Calculated properties

lithium azide (R-3m, No. 166); r2SCAN meta-GGA; cell volume per atom: 10.9 Å^3/atom
MgRh2Zn (Fm-3m, No. 225); r2SCAN meta-GGA; cell volume per atom: 13.9 Å^3/atom
CsV2O5 (Ama2, No. 40); r²SCAN+U; cell volume per atom: 17.8 Å^3/atom; vs expt.: CsV2O5 (P21/c): volume = 16.89 Å³/atom (diffraction)
tungsten tetrabromide oxide (I4, No. 79); DFT (PBE); cell volume per atom: 33.1 Å^3/atom
KMn4AsSe3 (Pm, No. 6); HSE06 hybrid DFT; cell volume per atom: 29.1 Å^3/atom
potassium trichloronickelate(II) (R-3, No. 148); r2SCAN meta-GGA; cell volume per atom: 24.7 Å^3/atom; vs expt.: KNiCl3 (P63cm): volume = 23.80 Å³/atom (diffraction)
Cm3Pd2Ga5Al4 (C2/m); r2SCAN meta-GGA; cell volume per atom: 19.0 Å^3/atom
MgF2 (I41/amd); r²SCAN+D3; cell volume per atom: 11.8 Å^3/atom; vs expt.: MgF2 (P42/mnm): volume = 10.73 Å³/atom (diffraction)
RbMgI2Br (P4/mbm, No. 127); r2SCAN meta-GGA; cell volume per atom: 36.5 Å^3/atom
Sr3Sc2O5Br2 (I4/mmm, No. 139); r²SCAN0; cell volume per atom: 17.7 Å^3/atom
BaMnIrO6 (P-31c, No. 163); r²SCAN+U; cell volume per atom: 14.5 Å^3/atom
Mg7Zr3As4Se6 (P3m1, No. 156), spin polarisation off; r²SCAN+rVV10; cell volume per atom: 20.4 Å^3/atom
cubic KSF; r²SCAN+rVV10; cell volume per atom: 13.9 Å^3/atom; vs expt.: volume = 14.99 Å³/atom (diffraction)
LiGeP (R3m, No. 160); rev-vdW-DF2; cell volume per atom: 20.6 Å^3/atom
Si2H6BrCl (Cm, No. 8); r²SCAN+D4; cell volume per atom: 16.8 Å^3/atom
BaHgO2 (R-3m); r²SCANh; cell volume per atom: 23.7 Å^3/atom; vs expt.: BaHgO2 (P6322): volume = 20.59 Å³/atom (diffraction)